First-principles data

Task: estimate the HSE06+D3(BJ) result for an isolated sheet of monoclinic I2SSb2Se (Pm, No. 6) (1 layer thick) (remark: doubtful).
Answer: CBM depth below vacuum 4.33 eV

Q: What does PBEsol give for copper-site silver (Ag_Cu) (site 1 of 3) in orthorhombic Cu5Pd (Cmmm, No. 65) (1/30 substitution)?
A: The electronic DOS in a window of about ±0.4 eV centered on the Fermi energy is 0.313 states/eV per atom.

Q: What does SevenNet-0 (machine-learned potential) give for sodium-site strontium (Sr_Na) in cubic ClNaO3 (P2_13, No. 198) (1/8 substitution)?
A: The ΔE_sub is -3.20 eV.

Q: What does MACE-MPA-0 (machine-learned potential) give for tetragonal Hg4PdZr3 (I4/mmm, No. 139) (remark: doubtful: the cell and its end members may not have kept one structure)?
A: The ΔH_mix relative to ZrHg (P4/mmm) and PdHg (P4/mmm) is 33.28 meV per atom.

Task: estimate the LDA result for the (001) surface of cubic cerium monoxide (CeO) (Fm-3m, No. 225) (9.8 Å thin film).
Answer: electronic DOS in a window of about ±0.2 eV centered on the Fermi energy 2.667 states/eV per atom

Task: estimate the r2SCAN+SOC result for Y2AuAg3 (P4mm).
Answer: electronic DOS in a window of about ±0.2 eV centered on the Fermi energy 0.367 states/eV per atom

Q: What does PBEsol give for rhombohedral AsHgSb (R3m, No. 160) (remark: without LO-TO splitting)?
A: The ω_max(Γ) is 201 cm⁻¹.

Q: What does TM give for Ni substituting for Cu in Ba2AuCuAs2 (P-6m2) (1 in 4)?
A: The electronic DOS in a window of about ±0.4 eV centered on the Fermi energy is 0.253 states/eV per atom.

Q: What does r2SCAN+rVV10 give for neutral interstitial cesium (Cs_i) in tetragonal ordered Cs0.5K0.5InPb (P4mm, No. 99) (24-atom supercell) (remark: doubtful)?
A: The electronic DOS in a window of about ±0.4 eV centered on the Fermi energy is 0.195 states/eV per atom.

Task: estimate the LDA result for a slab cut parallel to the (100) plane of AgPt2Zn2 (~7 Å thick, indexed on the ordered crystal's axes, outermost Pt replaced by Rh).
Answer: work function 4.77 eV

Q: What does r2SCAN give for orthorhombic ordered Mg0.25Zn0.5Hg0.25S0.25Te0.75 (Amm2, No. 38)?
A: The longitudinal wave velocity of the polycrystalline aggregate is 3.612 km s⁻¹, the speed of sound (shear waves, polycrystal) is 1.845 km s⁻¹ and the Debye characteristic temperature from elastic data is 200.4 K.

Q: What does HSE06 give for selenium-site tellurium (Te_Se) (site 5 of 5) in monoclinic MgSSe5Zn5 (Pm, No. 6) (1/10 substitution)?
A: The calculated widest band gap in the vicinity of the Fermi level is 2.296 eV and the calculated highest occupied to lowest unoccupied eigenvalue gap is 2.296 eV.

Task: estimate the AM05 result for neutral antisite copper on the arsenic sublattice (Cu_As) in monoclinic AsCuNaRb (P2_1/m, No. 11) (32-atom supercell).
Answer: calculated highest occupied to lowest unoccupied eigenvalue gap 0.105 eV

Task: estimate the r2SCAN result for neutral antisite aluminum on the gallium sublattice (Al_Ga) (site 1 of 2) in triclinic Al3As7Ga4 (P1, No. 1) (42-atom supercell).
Answer: average outward relaxation of the first-neighbor shell around the defect -0.001 Å and maximum atomic displacement in the host lattice 0.003 Å

Q: What does r2SCAN+SOC give for the tetragonal Cu2GaLaSn (100) surface (P4/nmm, No. 129) (10.9 Å thin film) (remark: doubtful: the cells may differ in a second way, such as a distortion that only some of them made, so their differences needn't come from the stated change)?
A: The specific surface energy is 1.25 J/m².

Q: What does MS1 give for rhombohedral NbTa6 (R-3, No. 148)?
A: The electronic DOS in a window of about ±0.4 eV centered on the Fermi energy is 1.352 states/eV per atom.

Task: estimate the r2SCAN+rVV10 result for the hexagonal AsFeMn (10-10) surface (P-62m, No. 189) (10.7 Å thin film) (remark: doubtful: it includes the strain energy of another functional's geometry).
Answer: specific surface energy 1.64 J/m²

Q: What does BLYP give for the (100) surface of LaFeCN (P4/nmm) (5.4 Å film) (remark: doubtful: it includes the strain energy of another functional's geometry)?
A: The specific surface energy is 1.46 J/m².

Q: What does r2SCAN+rVV10 give for neutral antisite lead on the indium sublattice (Pb_In) in a sheet of F4In2Pb (28-atom supercell) (remark: doubtful)?
A: The work function is 2.90 eV.

Task: estimate the r2SCAN result for a neutral hydrogen vacancy (V_H) (site 1 of 2) in hilgardite-1A (B5Ca2ClH2O10) (40-atom supercell).
Answer: average outward relaxation of the first-neighbor shell around the defect -0.220 Å and maximum atomic displacement in the host lattice 0.803 Å

Q: What does PBEsol give for a neutral aluminum vacancy (V_Al) (site 5 of 6) in trigonal ordered Ga0.25Al0.75As (P3m1, No. 156) (64-atom supercell)?
A: The max. atomic spin moment ms is 0.237 Bohr magnetons.

Task: estimate the HSE06 result for the tetragonal FeTa4Zn (101) surface (P4/mcc, No. 124) (3.9 Å thin film).
Answer: electronic DOS in a window of about ±0.2 eV centered on the Fermi energy 0.726 states/eV per atom

Q: What does HSE06 give for the monoclinic BiFO3S (001) surface (P2_1/m, No. 11) (12.9 Å thin film)?
A: The calculated smallest valence-to-conduction band gap at the same k-point is 3.971 eV.

Task: estimate the r2SCAN+D3(BJ)-ATM result for the (100) surface of BaSO4 (Pnma) (4.4 Å film).
Answer: specific surface energy 0.54 J/m²

Q: What does rev-vdW-DF2 give for the (11-20) surface of Nb4AlGeC2 (P-6m2) (4.7 Å film)?
A: The work function is 4.10 eV.

Task: estimate the r2SCAN result for CsCl-type CsH (Pm-3m).
Answer: volume 27.9 A^3/atom
Experiment gives CsH (Fm-3m) a volume of 32.40 Å³/atom (diffraction).

Q: What does r2SCAN give for the cubic AlCuPdZn (110) surface (F-43m, No. 216) (10.6 Å thin film)?
A: The work function is 4.82 eV.

Q: What does r2SCAN give for Sn substituting for Nb in BiNbO4 (C2/c) (1 in 4)?
A: The ΔE_sub is 5.93 eV.

Task: estimate the r2SCAN+D3(BJ)-ATM result for trigonal Si5Sr3 (P31m, No. 157).
Answer: electronic DOS in a window of about ±0.4 eV centered on the Fermi energy 0.290 states/eV per atom

Task: estimate the PBEsol result for the tetragonal Pt3V2Zn (110) surface (P4/mmm, No. 123) (7.7 Å thin film).
Answer: specific surface energy 2.66 J/m²

Q: What does r2SCAN give for rhombohedral AuCrTe2 (R-3m, No. 166)?
A: The volume is 28.4 A^3/atom.

Task: estimate the SevenNet-l3i5 (machine-learned potential) result for monoclinic B4HfMoNb2 (C2/m, No. 12).
Answer: volume 12.6 A^3/atom